Calculations on scheelite-type strontium tungstate with DFT (r2SCAN) (remark: without LO-TO splitting) yield a highest zone-center phonon frequency of 933 cm⁻¹. Experiment gives it a highest zone-centre phonon of 921 cm⁻¹ (room-temperature Raman scattering). Calculations on orthorhombic Cl (chlorine) (#64) with HSE06+D3 (remark: without LO-TO splitting) yield a highest zone-center phonon frequency of 560 cm⁻¹. As measured, it has a highest zone-centre phonon of 539 cm⁻¹ (Raman spectroscopy). With Stillinger-Weber (force field), we obtain for monoclinic Cd2Hg2Se5Zn (#8) (+0.75% biaxial strain in the (001) plane) (remark: without LO-TO splitting) a highest zone-center phonon frequency of 300 cm⁻¹. Calculations on rhombohedral HgSSeZn (#160) (-1.5% biaxial strain in the (0001) plane, other dimensions held) with optPBE-vdW (remark: without LO-TO splitting) yield a highest zone-center phonon frequency of 283 cm⁻¹. Calculations on orthorhombic Cr2Ir (#63) (+3.38% shear strain between [100] and [010]) with hybrid DFT (HSE06) (remark: without LO-TO splitting) yield a highest zone-center phonon frequency of 315 cm⁻¹. Calculations on chalcopyrite BCuS2 with DFT-PBEsol (remark: without LO-TO splitting) yield a highest zone-center phonon frequency of 659 cm⁻¹. With DFT-PBEsol, we obtain for monoclinic Bi3Ga2In3P2 (#5) (remark: without LO-TO splitting) a highest zone-center phonon frequency of 323 cm⁻¹. With DFT-PBEsol, we obtain for BaLa2Pt (R3m) (remark: without LO-TO splitting) a highest zone-center phonon frequency of 122 cm⁻¹. Calculations on hexagonal GePdPt (#186) with PET-OMat-S (machine-learned potential) (remark: without LO-TO splitting) yield a highest zone-center phonon frequency of 216 cm⁻¹. Calculations on hexagonal Pt3Si2Sr (#191) with PET-MAD-S 1.6 (machine-learned potential) (remark: without LO-TO splitting) yield a highest zone-center phonon frequency of 362 cm⁻¹. With DFT (r2SCAN), we obtain for Al3BN2As2 (P3m1) (on the lattice of Al3BN2P2) (remark: without LO-TO splitting) a highest zone-center phonon frequency of 915 cm⁻¹. With HISS, we obtain for hexagonal Co3Si (#194) (-1.2% uniaxial strain along [0001]) (remark: without LO-TO splitting) a highest zone-center phonon frequency of 387 cm⁻¹.